Calculated properties

VTi₂C₃ (I4/mmm, No. 139) / GGA-PBE / volume per atom 9.7 Å³/atom
TiCa₃CP₂ (P6̄m2, No. 187) / SevenNet-l3i5 (machine-learned potential) / volume per atom 21.8 Å³/atom
ZnMg₂O₃ (P3̄m1, No. 164) / rigid-ion Morse (force field) / volume per atom 11.1 Å³/atom
GePbO2 (P4mm), at 3 GPa / GGA-PBE / volume per atom 15.9 Å³/atom
Al₃Zr₃C₅ (P6₃/mmc, No. 194), biaxial ε_∥ = -1.5%, (101̄0) plane / PET-OMat-S (machine-learned potential) / volume per atom 12.0 Å³/atom
Al₃Ga₃As₅Sb (P3m1, No. 156) / PET-OMat-S (machine-learned potential) / volume per atom 24.7 Å³/atom
TiSiC₂ (P3m1, No. 156), -1.6% [11̄00] uniaxial strain / MACE-MPA-0 (machine-learned potential) / volume per atom 11.8 Å³/atom
zinc-blende SiGe (F4̄3m, No. 216) / GFN1-xTB (tight binding) / volume per atom 23.1 Å³/atom
Ga₄P₃As (Cm, No. 8), +3% [010] uniaxial strain / GFN1-xTB (tight binding) / volume per atom 23.1 Å³/atom
Ti2WMoC4 (C2/m), +1% biaxial strain in the (001) plane / r²SCAN / volume per atom 10.4 Å³/atom
GeSn₄C₅ (R3m, No. 160) / GGA-PBEsol / volume per atom 15.6 Å³/atom
A15 Nb3Pt (Pm-3n), -3% biaxial strain in the (111) plane / PET-OMAD-S (machine-learned potential) / volume per atom 16.5 Å³/atom [experimental value: unstrained Nb3Pt (Pm-3n): volume = 16.96 Å³/atom (diffraction)]
alpha-PbO / PBE+D3(BJ) / volume per atom 20.2 Å³/atom [experimental value: volume = 19.84 Å³/atom (diffraction)]
TiHfB₂ (P2₁/m, No. 11), biaxial ε_∥ = -1%, (001) plane / PET-OMat-S (machine-learned potential) / volume per atom 11.7 Å³/atom
AlIn₅N₆ (P4̄m2, No. 115) / r²SCAN / volume per atom 14.6 Å³/atom
AlVHf₃Si₃ (Pm, No. 6) / PET-OMAD-S (machine-learned potential) / volume per atom 16.3 Å³/atom
Zr₃HfN₄ (P6̄m2, No. 187), biaxial ε_∥ = -1.5%, (0001) plane / PET-OMat-S (machine-learned potential) / volume per atom 11.8 Å³/atom
Sn₆Cu₅Au (P3̄m1, No. 164), biaxial ε_∥ = +3%, (101̄0) plane / PET-OMat-S (machine-learned potential) / volume per atom 20.7 Å³/atom
PdCoGeSi (Pmm2, No. 25) / PET-OMat-S (machine-learned potential) / volume per atom 13.7 Å³/atom
Pt₄S₃Se₃Te₂ (Pm, No. 6), +1.6% [010] uniaxial strain / PET-OMat-S (machine-learned potential) (remark: doubtful: it relaxed to a cell whose proportions differ from the given one's by over 8%) / volume per atom 23.9 Å³/atom
ZnMgSe₂ (Fd3̄m, No. 227) / DFT-LDA / volume per atom 19.1 Å³/atom
Zn₂MgO₃ (P3m1, No. 156), biaxial ε_∥ = +3%, (101̄0) plane / GGA-PBEsol / volume per atom 12.2 Å³/atom
TaInBa₂O₆ (P4/mmm, No. 123) / GGA-PBE / volume per atom 14.8 Å³/atom
Mo₂As₂O (R3̄m, No. 166), +1.5% [0001] uniaxial strain / PET-MAD-S 1.6 (machine-learned potential) / volume per atom 20.2 Å³/atom
CsCl-type CsBr / GGA-PBEsol / volume per atom 36.5 Å³/atom
Sn2GeSiO8 (Pm), -1.5% biaxial strain in the (001) plane / rigid-ion Morse (force field) / volume per atom 10.2 Å³/atom
AlNaSTe (Pmm2, No. 25) / MACE-MPA-0 (machine-learned potential) / volume per atom 28.8 Å³/atom
NbYO₄ (P2/c, No. 13), Pc starting geometry / GGA-PBE / volume per atom 12.5 Å³/atom [experimental value: NbYO4 (C2/c): volume = 12.36 Å³/atom (diffraction)]
Ga₂YLaO₆ (I4̄2m, No. 121) / SevenNet-l3i5 (machine-learned potential) / volume per atom 11.7 Å³/atom
HfO2 (Pca21) / MACE-MPA-0 (machine-learned potential) / volume per atom 11.2 Å³/atom [experimental value: HfO2 (P21/c): volume = 11.53 Å³/atom (diffraction)]
Cd₃P₂ (Pn3̄m, No. 224) / GGA-PBEsol / volume per atom 23.6 Å³/atom [experimental value: volume = 22.25 Å³/atom (diffraction)]
LiCH3Se3 (Pna21) / r2SCAN+D3(BJ) / volume per atom 20.7 Å³/atom